Computed values

[B3LYP] Mg3CaO4 (Cmmm, no. 65): calculated smallest direct gap = 6.272 eV
[PET-MAD-S 1.6 (machine-learned potential)] AuIn (P21/m): volume = 21 Å³/atom
[r²SCAN] Al4N2PAs (I-42m): lowest optical phonon at the zone centre (negative if imaginary) = 177.8 cm⁻¹
[r²SCAN] ZrNiCuAl (F-43m, no. 216): formation energy = -0.5 eV/atom
[PBEsol] VRu3 (Pm-3m, no. 221): density of states within about 0.2 eV of the Fermi level = 1.158 states/eV per atom, mean Fermi velocity = 4.466 10⁵ m/s, shear modulus (Hill average) = 152.3 GPa, Young's modulus (Hill average) = 391.9 GPa, elastic constant C11 = 441.3 GPa, elastic constant C12 = 239.0 GPa
[DD-RSH-CAM] Cu2ZnSiS4 (Pmn21), -0.75% biaxial strain in the (001) plane: calculated smallest direct gap = 3.351 eV [experimental value: unstrained Cu2ZnSiS4 (wurtz-stannite, Pmn21): smallest direct gap = 3.39 eV (single crystal, E perpendicular to c, extrapolated to 0 K, piezoreflectance)]
[CHGNet 0.3.0 (machine-learned potential)] rhombohedral Al4C3 (R-3m), -4.5% uniaxial strain along [1-100]: volume = 11 Å³/atom [experimental value: unstrained Al4C3 (R-3m): volume = 11.42 Å³/atom (diffraction)]
[LAK] LaCoZn (P-6m2, no. 187), using the LaIrZn cell parameters: spin polarisation near the Fermi level = -40.84 %, largest spin moment on one atom = 1.895 μB
[r²SCAN] Ba4SeTe3 (Pmmm, no. 47), ε_biax = -2.4% in the (001) plane, all other strains zero: mean distance to the nearest neighbour = 3.384 Å, shortest distance from Te to its first shell of neighbours = 3.404 Å, longest distance from Te to its first shell of neighbours = 3.530 Å
[PBEsol] LaMo2Si2C (P4/mmm, no. 123): bulk modulus = 180 GPa
[PBEsol] Ag2Ni3Sn2 (R-3m, no. 166): resistivity at 300 K = 12 μΩ cm
[r²SCAN] Li2CaSiSe4 (I-4, no. 82) (remark: doubtful): hole mass (harmonic mean over directions) = 2.055 m_e